MS-PBEl predicts that Al1 Mn3 in P63/mmc (on the lattice of Mn3Ga) has a magnetic moment of 1.41 μB/atom. DFT-PBEsol predicts that Co4 Cu3 Fe1 in Pmmm (+1% biaxial strain in the (100) plane) has a magnetic moment of 1.14 μB/atom. DFT-r2SCAN predicts that Ba1 Ca1 Mn1 O4 in I4mm (on the lattice of BaSrMnO4) has a magnetic moment of 0.00 μB/atom. PBEsol+SOC predicts that L12 VPd3 (-1% biaxial strain in the (001) plane) has a magnetic moment of 0.31 μB/atom. DFT-PBEsol gives Co1 Ni3 Pt3 in Imm2 a magnetic moment of 0.71 μB/atom. DFT-HSE06 predicts that Hf2FeIr3 in Cmmm (+1.5% uniaxial strain along [001], other dimensions held) has a magnetic moment of 0.49 μB/atom. DFT-PBEsol gives Cr1 Se1 in I-4m2 a magnetic moment of 0.00 μB/atom. GAM gives Ag3 Cr1 H6 in C2/m a magnetic moment of 0.30 μB/atom. DFT-PBEsol predicts that Fe6 Ge6 Hf1 in P6/mmm (-1.6% biaxial strain in the (10-10) plane) has a magnetic moment of 0.57 μB/atom. N12 predicts that CaMgCo4 in F-43m (+1.5% uniaxial strain along [001]) has a magnetic moment of 0.84 μB/atom. rev-vdW-DF2 gives Pt3 Se6 Te2 Ti1 in P3m1 (on the lattice of HfPt3Se6Te2) a magnetic moment of 0.01 μB/atom. DFT-PBEsol gives CrMn2Ni in Fm-3m (remark: doubtful) a magnetic moment of 1.02 μB/atom. vdW-DF2 predicts that Ba1 Fe1 La1 O6 Sn1 in Pc (spins ferromagnetic) has a magnetic moment of 0.50 μB/atom. DFT-r2SCAN gives Fe3 Mn1 Ni3 Pt1 in Cm (remark: not the ground state) a magnetic moment of 1.91 μB/atom. DFT-r2SCAN gives Mn1 Pb1 Sc1 in P4/nmm (on the lattice of ScMnGe) a magnetic moment of 1.22 μB/atom. DFT-HSE06 gives Mn6 Ni4 Pd1 Pt3 in P1 (remark: not the ground state) a magnetic moment of 2.13 μB/atom. DFT-PBEsol gives Ni7 V1 in Fm-3m (+2% biaxial strain in the (001) plane) a magnetic moment of 0.20 μB/atom. rev-vdW-DF2 predicts that S8 Sn1 V1 W2 in P3m1 has a magnetic moment of 0.08 μB/atom. rMS-RPBEl gives VFe5Cu2 in I4/mmm (remark: doubtful) a magnetic moment of 1.39 μB/atom. r²SCAN+rVV10 gives Ni2 Se6 V1 in C2/m (on the lattice of VNi2Te6) a magnetic moment of 0.18 μB/atom. DFT-PBEsol predicts that Fe1 La2 O4 in Fmmm (remark: doubtful: it relaxed to a cell whose proportions differ from the given one's by over 8%) has a magnetic moment of 0.39 μB/atom. DFT-r2SCAN gives Co2 Pt5 Zr1 in I4/mmm (spins alternating (001) planes) a magnetic moment of 0.00 μB/atom. Experimentally, Co1 Ge1 Mn1 Rh1 (LiMgPdSn-type (Y-type) cubic Heusler, F-43m) has a saturation moment per atom of 1.225 μB (5 K, vibrating sample magnetometry up to 50 kOe). v2-sregTM predicts that Co1 Ge1 Mn1 Rh1 in F-43m (+2% uniaxial strain along [111]) has a magnetic moment of 1.25 μB/atom. LDA+SOC predicts that TiMnCo6 in P4/mmm (remark: doubtful) has a magnetic moment of 0.31 μB/atom.